{"compound": "GeSnSTe", "space_group": "P4/mmm", "system": "at 2 GPa", "method": "r²SCAN", "lattice constant a [Å]": 4.197, "lattice constant c [Å]": 5.771, "density [g/cm³]": 5.733, "mean distance to the nearest neighbour [Å]": 2.886, "shortest distance from Sn to its first shell of neighbours [Å]": 2.886, "longest distance from Sn to its first shell of neighbours [Å]": 2.968}
{"compound": "InGaO3", "space_group": "R3c, rhombohedral", "system": "+3% isotropic strain within the (11-20) plane", "method": "GGA-PBE", "lattice constant a [Å]": 5.420, "lattice constant c [Å]": 14.47, "density [g/cm³]": 6.470, "mean distance to the nearest neighbour [Å]": 2.000, "shortest distance from O to its first shell of neighbours [Å]": 1.946, "longest distance from O to its first shell of neighbours [Å]": 2.299}
{"compound": "CaCoO3", "space_group": "Pm-3m", "method": "GGA-PBEsol", "lattice constant a [Å]": 3.704, "density [g/cm³]": 4.804, "mean distance to the nearest neighbour [Å]": 2.005, "shortest distance from Ca to its first shell of neighbours [Å]": 2.619, "longest distance from Ca to its first shell of neighbours [Å]": 2.619, "measured": "a = 3.734 Å (cubic perovskite)"}
{"compound": "ordered GaP0.25As0.25Sb0.5", "space_group": "Cm, monoclinic", "system": "-1.6% isotropic strain within the (001) plane", "method": "GGA-PBEsol", "lattice constant a [Å]": 13.42, "lattice constant b [Å]": 4.061, "lattice constant c [Å]": 7.212, "density [g/cm³]": 5.382, "mean distance to the nearest neighbour [Å]": 2.444, "shortest distance from As to its first shell of neighbours [Å]": 2.439}
{"compound": "Pd4Se", "space_group": "P-421c, tetragonal", "system": "uniaxially strained by +1.5% along [001]", "method": "r²SCAN", "lattice constant a [Å]": 5.246, "lattice constant c [Å]": 5.782, "density [g/cm³]": 10.53, "mean distance to the nearest neighbour [Å]": 2.465, "shortest distance from Pd to its first shell of neighbours [Å]": 2.465, "longest distance from Pd to its first shell of neighbours [Å]": 3.112, "measured": "unstrained Pd4Se (P-421c): density 10.74 g/cm³ (pycnometry); unstrained Pd4Se (tetragonal, P-421c): a = 5.232, c = 5.647 Å"}
{"compound": "Na2CoGaO4", "space_group": "C2/m, monoclinic", "system": "uniaxially strained by +1.6% along [010]", "method": "GGA-PBEsol", "lattice constant a [Å]": 10.56, "lattice constant b [Å]": 2.986, "lattice constant c [Å]": 5.061, "density [g/cm³]": 5.022, "mean distance to the nearest neighbour [Å]": 2.046, "shortest distance from Ga to its first shell of neighbours [Å]": 1.993}
{"compound": "theta-Ni2Si", "system": "at 6 gigapascals", "method": "GGA-PBE", "lattice constant a [Å]": 3.882, "lattice constant c [Å]": 4.927, "density [g/cm³]": 7.512, "mean distance to the nearest neighbour [Å]": 2.315, "mean distance from the Si site to its 11 nearest neighbours [Å]": 2.454, "measured": "Ni2Si (θ, hexagonal, P63/mmc) at ambient pressure: density 7.88 g/cm³ (X-ray); Ni2Si (P63/mmc) at ambient pressure: a = 3.836, c = 4.948 Å (diffraction)"}
{"compound": "Ta5V2Fe6", "space_group": "R-3m, rhombohedral", "method": "GGA-PBE", "lattice constant a [Å]": 4.886, "lattice constant c [Å]": 26.40}
{"compound": "Sr2BiNbO6", "space_group": "Pmm2", "system": "at 12 GPa", "method": "GGA-PBEsol", "lattice constant a [Å]": 4.011, "lattice constant b [Å]": 7.809, "lattice constant c [Å]": 4.552, "density [g/cm³]": 6.675, "mean distance to the nearest neighbour [Å]": 2.064, "shortest distance from Sr to its first shell of neighbours [Å]": 2.381}
{"compound": "ordered Sn0.5Ge0.5Bi2Te4", "system": "isolated sheet, uniaxial ΔL/L0 = +0.75% along the in-plane direction orthogonal to a shortest lattice vector", "method": "GGA-PBE", "lattice constant a [Å]": 4.406, "lattice constant b [Å]": 7.721, "mean distance to the nearest neighbour [Å]": 3.073, "height between the outermost atoms [Å]": 11.18, "shortest distance from Bi to its first shell of neighbours [Å]": 3.066, "longest distance from Bi to its first shell of neighbours [Å]": 3.350}
{"compound": "B1 ScSe", "system": "uniaxially strained by +2.4% along [111]", "method": "GGA-PBE", "lattice constant a [Å]": 5.493, "density [g/cm³]": 4.970, "mean distance to the nearest neighbour [Å]": 2.747, "shortest distance from Se to its first shell of neighbours [Å]": 2.747, "longest distance from Se to its first shell of neighbours [Å]": 2.747, "mean transverse strain [%]": -0.875, "measured": "unstrained ScSe (NaCl type, Fm-3m): a = 5.398 Å (298 K)"}
{"compound": "GeSi2N4", "space_group": "Cc, monoclinic", "system": "-1% isotropic strain within the (001) plane", "method": "GGA-PBE", "lattice constant a [Å]": 6.512, "lattice constant b [Å]": 9.299, "lattice constant c [Å]": 5.724, "density [g/cm³]": 4.300, "mean distance to the nearest neighbour [Å]": 1.755, "shortest distance from Ge to its first shell of neighbours [Å]": 1.825}
{"compound": "WSe3", "space_group": "P-421m, tetragonal", "system": "-0.8% isotropic strain within the (001) plane", "method": "PBE+D3(BJ)", "lattice constant a [Å]": 11.71, "lattice constant c [Å]": 3.866, "density [g/cm³]": 5.276, "mean distance to the nearest neighbour [Å]": 2.309, "shortest distance from W to its first shell of neighbours [Å]": 2.267, "longest distance from W to its first shell of neighbours [Å]": 2.438}
{"compound": "AgFe2Al3O8", "space_group": "R3m, rhombohedral", "method": "PBE+U", "lattice constant a [Å]": 5.850, "lattice constant c [Å]": 15.06}
{"compound": "cubic K2SnBr6", "space_group": "Fm-3m, cubic", "method": "GGA-PBE", "lattice constant a [Å]": 10.85, "density [g/cm³]": 3.513, "mean distance to the nearest neighbour [Å]": 2.910, "shortest distance from Sn to another atom [Å]": 2.645, "measured": "a = 10.5 Å (J1_1 (K2PtCl6 type), diffraction); K2SnBr6 (phase not stated): density 3.783 g/cm³"}
{"compound": "WMo2Al", "space_group": "Ama2", "system": "+1.2% uniaxial strain along [001]", "method": "r²SCAN", "lattice constant a [Å]": 4.924, "lattice constant b [Å]": 6.997, "lattice constant c [Å]": 7.113, "density [g/cm³]": 10.91, "mean distance to the nearest neighbour [Å]": 2.550, "shortest distance from Al to its first shell of neighbours [Å]": 2.757}